Simulation summary

AlB2 (space group P6/mmm) was studied in r²SCAN, where its lattice constant a equals 2.994 Å and its lattice constant c equals 3.269 Å. Measurements on AlB2 (P6/mmm) find a = 3.006, c = 3.254 Å (295 K, powder XRD).

AlH(CH₃)₂I(a) → AlH(CH₃)₂(a) + I(a) on the Al-terminated (001) face of θ-CuAl₂ was studied in RPBE//rev-vdW-DF2 (remark: this method puts whole depositions too far uphill), where its reaction energy (each species adsorbed separately) equals 0.05 eV.

Within ωB97M-V//ωB97X-D3(BJ), gaseous TiCl4(OMe2) (name: tetrachloro(dimethyl ether)titanium) (remark: not checked against measurements; far from the other functionals) is found to have an anion vertical detachment energy of 3.39 eV.

cubic Ge (space group #227) (in shear on (001) along [110], other stresses relaxed) was studied in PBEsol (remark: the same calculation in r2SCAN missed its lab check), where its ideal shear strength (first peak of the true stress) equals 9.13 GPa.

An O atom (bonded to 1 Ga and 3 Zn; 3.55 Å from the defect) at an O vacancy holding two H (charge +2; as one H on metal and a hydroxyl; the missing O was bonded to 2 Ga and 1 Zn; nearest metals Ga at 1.7 Å, Ga at 2.1 Å, Zn at 2.2 Å, Zn at 3.3 Å and Zn at 3.5 Å) in a-GaZnO (Ga:Zn = 1:1) was studied in r²SCAN (remark: not checked against measurements; a learned potential made the glass; without the cell's charged background, about 0.2 eV higher per unit of positive charge; with the core hole its sign may differ), where its initial-state O 1s binding-energy shift (relative to its element's mean in the defect-free film) equals 0.35 eV and its initial-state O 1s binding-energy shift (relative to the same atom without the defect) equals -0.09 eV.

Within r²SCAN+rVV10//rev-vdW-DF2, solid Fe(CO)5 (molecular crystal, space group C2/c, 2 formula units per primitive cell) (remark: the same calculation in rev-vdW-DF2 missed its lab check on differences between like compounds) is found to have a static sublimation energy (no vibrations) of 64.6 kJ/mol and a sublimation enthalpy at 298 K of 59.7 kJ/mol.

gaseous SbH2(SiMe3) (name: dihydrido(trimethylsilyl)antimony) was studied in binary-encounter-Bethe (BEB) theory on Hartree-Fock orbitals with an ωB97M-V threshold (remark: not checked against measurements), where its total electron-impact ionization cross section at 70 eV equals 17.5 Å², its total electron-impact ionization cross section at 100 eV equals 16.5 Å², its total electron-impact ionization cross section at 200 eV equals 12.4 Å², its total electron-impact ionization cross section at 500 eV equals 7.00 Å² and its total electron-impact ionization cross section at 1000 eV equals 4.17 Å².

The reaction O-GaEt2* + NH3 → O-GaEt(NH2)* + C2H6 (co-reactant's ligand exchange; following O-H* + GaEt3 → O-GaEt2* + C2H6; the grafted Ga is bonded to one O and one OH of the surface) on α-cristobalite SiO₂(101) terminated by 4.9 non-geminal single silanol groups per nm² (1.63 nm² cell) was studied in r²SCAN+rVV10, where its length of the new Ga-N bond in the product equals 1.82 Å and its length of the new H-O bond in the product equals 0.99 Å.

Within B2GP-PLYP-D3(BJ)//ωB97X-D3(BJ), the gas-phase dissociation IrCp(chd) → Ir(chd) + Cp (chd: 1,3-cyclohexadiene) (remark: not checked against measurements) is found to have a bond dissociation energy at 0 K of 5.71 eV.

the reaction N2* → 2 N* on N/Ti-terminated TiN(100) was studied in optB88-vdW//rev-vdW-DF2 (remark: not checked against measurements), where its reaction energy (each species adsorbed separately) equals 2.58 eV.

The ligand transfer O* + SO2Cl2 → O-SO2Cl* + Cl*, which hands Cl to a top Al atom (originally bonded to 3 O) on unmodified α-Al₂O₃(0001) surface (1.37 nm² cell) was studied in RPBE//r²SCAN+rVV10 (remark: not checked against measurements), where its adsorption energy before reaction (negative if bound) equals -0.14 eV and its reaction energy (from the separated reactants to the product) equals -1.87 eV.

Within r²SCAN+rVV10 + transition-state theory with a kT/h prefactor, a regular Hf-O bond near the interface of amorphous HfO2 on amorphous InGaZnO4 (2.3 Å into the amorphous HfO2 from interface 1, total charge 0, reaction: Hf-O + H2 → Hf-H + H-O) (remark: one path at one site in one model; not checked against measurements) is found to have a log10 of the zero-point-corrected forward rate per second (at 125 °C) of 9.3, a log10 of the zero-point-corrected forward rate per second (at 400 °C) of 11.0, a log10 of the zero-point-corrected reverse rate per second (at 125 °C) of 10.2 and a log10 of the zero-point-corrected reverse rate per second (at 400 °C) of 11.5.

Within r²SCAN, an O atom (bonded to 2 Ga and 2 Zn; 2.51 Å from the defect) at interstitial H (charge -1; as H on metal; nearest metals Zn at 1.7 Å, Ga at 1.8 Å, Zn at 2.2 Å, Ga at 2.9 Å and Ga at 3.1 Å) in low-density a-InGaZnO₄ (ρ = 5.53 g/cm³) (remark: such values missed their lab check; a learned potential made the glass; usually not the lowest form at this charge) is found to have a quadrupole coupling C_Q of ¹⁷O of 4.30 MHz and a field-gradient asymmetry η of 0.57.

the gas-phase dissociative ionization e⁻ + ZnH(NEtMe) → ZnH + NEtMe⁺ (rearranged) + 2 e⁻ was studied in r²SCAN-D4//ωB97X-D3(BJ) (remark: not checked against measurements), where its thermochemical threshold energy at 0 K equals 8.17 eV.

Within r²SCAN, cleavage on the (001) plane of Ga2O3 (space group C2/m) (β-gallia-type structure, axes b < c < a, β = 104°, cut between atomic planes 0.71 Å apart, with O outermost on both sides) is found to have a rigid separation energy (at a rigid opening of 0.15 Å) of 0.155 J/m², a rigid separation energy (at a rigid opening of 0.3 Å) of 0.525 J/m², a rigid separation energy (at a rigid opening of 0.45 Å) of 1.003 J/m², a rigid separation energy (at a rigid opening of 0.54 Å) of 1.308 J/m², a rigid separation energy (at a rigid opening of 0.6 Å) of 1.511 J/m² and a rigid separation energy (at a rigid opening of 0.8 Å) of 2.160 J/m².

Within transition-state theory on rev-vdW-DF2//r²SCAN+rVV10, H2 adsorbed on amorphous Si3N4 with 4.3 NH2 and 4.3 NH per nm², carrying the product of N-H* + Mo(NMe2)4 → N-Mo(NMe2)3* + HNMe2 (1.16 nm² cell, gas at 10 Pa) (remark: not checked against measurements; one patch of a glass that a learned potential made; the reference surface relaxed to a lower form; the slab has a lower form) is found to have a log10 of the equilibrium fractional coverage by the intact molecule, ignoring reactions (250 °C) of -11.1.

the surface-bound S atom on a slab of NiSi(111) with Ni and Si in the top layer (axes b < a < c, 1.3 S atoms/nm², most stable site) was studied in RPBE on rescaled rev-vdW-DF2 geometries (remark: the same calculation in rev-vdW-DF2 missed its lab check on pure metals), where its adsorption energy (S taken from gaseous H2S minus H2, negative if exothermic) equals -0.92 eV.

Within transition-state theory on r²SCAN+rVV10, the reaction Hf(NEtMe)4 → HfC12H32N4(H)* (in which the surface's O-H bond parts, with what it took from the surface in brackets; Hf(NEtMe)4 = tetrakis(ethylmethylamido)hafnium) at a full inhibitor layer of bis(dimethylamino)dimethylsilane (bound by SiMe2(NMe2)2 + H* → SiC4H12N* + C2H7N; 1.7 per nm²) on amorphous HfO2 with 6.7 OH per nm² (1.19 nm² cell, gas at 10 Pa) (remark: not checked against measurements; a product has no bond to the surface, and might desorb; one patch of a glass that a learned potential made; with estimated vibrations) is found to have a log10 of the reverse rate constant in s⁻¹ (250 °C) of 12.7.

gas-phase NH₂⁺ formation via e⁻ + MoO(NH₂)₂ → MoO(NH₂) + NH₂⁺ + 2e⁻ was studied in CCSD(T)//ωB97X-D3(BJ) (remark: not checked against measurements; some of this molecule's thresholds have a large triples correction; a ground state's spin is unsure), where its thermochemical threshold energy at 0 K equals 14.86 eV.

Within rev-vdW-DF2, HCN* dissociation to CH* + N* over Si-precovered, Si-terminated tetragonal MoSi₂(112) (16.9 adatoms/nm²) (1.24 nm² cell) (remark: this method missed its lab check on clean surfaces' barriers; the surface itself rearranges; the layer rearranges into a lower form than its reference; the layer has a lower arrangement that the search missed; the barrier may be too high, as the path starts above the reactants' lowest state; counts from the reactant's rearranged layer; the top may be too high, as its layer is in a higher form than the reactant's) is found to have an activation barrier from the adsorbed reactant of 1.21 eV and a reverse activation barrier from the separately adsorbed products of 1.62 eV.

MoCl5 adsorbed on 4H-SiC(0001) with each outermost Si atom capped by a single OH (0.98 nm² cell) was studied in r²SCAN+rVV10 (remark: not checked against measurements; on the hexagonally stacked one of this polytype's two terraces), where its molecular adsorption energy (negative if bound) equals -0.49 eV.

The reaction O-H* + Ru(PhEt)(Et-chd) → O-Ru(PhEt)(Et-chd·H)* (Ru(PhEt)(Et-chd) = (1-ethyl-1,4-cyclohexadiene)(ethylbenzene)ruthenium) on native oxide of tungsten, modeled as amorphous WO₃ with 4.1 OH per nm² (1.46 nm² cell) was studied in rev-vdW-DF2//r²SCAN+rVV10 (remark: not checked against measurements; one patch of a glass that a learned potential made), where its reaction energy (from the separated reactants to the adsorbed products) equals -1.37 eV.

An In atom (neighbours O at 2.10, 2.12, 2.13, 2.15, 2.33 and 2.51 Å; nearest metal Ga at 3.09 Å; 3.2 Å from the defect) at interstitial H (charge +1; as a hydroxyl; nearest metals Ga at 2.4 Å, In at 2.6 Å, In at 2.6 Å, In at 2.9 Å and Ga at 3.2 Å) in amorphous In-Ga-Zn-O (In:Ga:Zn = 4:1:1) was studied in r²SCAN ΔSCF (remark: not checked against measurements; a learned potential made the glass; without the cell's charged background, about 0.2 eV higher per unit of positive charge), where its core-level In 3d binding-energy shift (relative to its element's mean in the defect-free film) equals 0.21 eV.

Within r²SCAN+rVV10//rev-vdW-DF2, the reaction SiHCl3* → SiHCl2* + Cl* on Ni-terminated δ-Ni2Si(100) (axes b < a < c) (remark: the same calculation in rev-vdW-DF2 missed its lab check; it probably has a faster way to split) is found to have an activation barrier from the adsorbed reactant of 0.28 eV and an energy of the transition state relative to the gas-phase reactant of -1.53 eV.